* Rb2CuAuCl2Br4 (I4/mmm): PBEsol average volume per atom 29.0 Å^3/atom
* LiCN (Cc), at a pressure of 0.5 GPa: PBEsol average volume per atom 13.8 Å^3/atom; vs measured: LiCN (Pnma) at ambient pressure: volume 17.69 Å³/atom (diffraction)
* In5C3P (P63mc): PBEsol average volume per atom 18.4 Å^3/atom
* lanthanum nickel vanadium oxide La2NiVO6 (R-3): HSE06 (remark: not the ground state) average volume per atom 11.8 Å^3/atom
* C16H22O8 (P-1), at a pressure of 3 GPa: HSE06+D3(BJ) average volume per atom 7.9 Å^3/atom; vs measured: C16H22O8 (P-1) at ambient pressure: volume 9.77 Å³/atom (293 K, diffraction)
* Li2CdSTe (P3m1), +3% biaxial strain in the (0001) plane: WC average volume per atom 22.5 Å^3/atom
* uranium copper silicide UCu2Si2 (P4/nmm), +1% biaxial strain parallel to (100): PBEsol average volume per atom 15.3 Å^3/atom; vs measured: unstrained UCu2Si2 (I4/mmm): volume 15.75 Å³/atom (diffraction)
* sodium silver arsenide Na3Ag3As2 (R-3m), uniaxial [1-100] strain of +3.6%: PET-OMAD-S (machine-learned potential) average volume per atom 22.9 Å^3/atom
* Pb2GeZnTe4 (Cmmm): r2SCAN average volume per atom 30.9 Å^3/atom
* C9H3F2NO2S (C2/c): r²SCAN+D3(BJ) average volume per atom 11.6 Å^3/atom
* tin yttrium sulfide SnY4S7 (P-3m1), at a pressure of 0.5 GPa: optPBE-vdW average volume per atom 25.6 Å^3/atom
* zinc germanide Zn8Ge (I4/mmm): HSE06 average volume per atom 15.7 Å^3/atom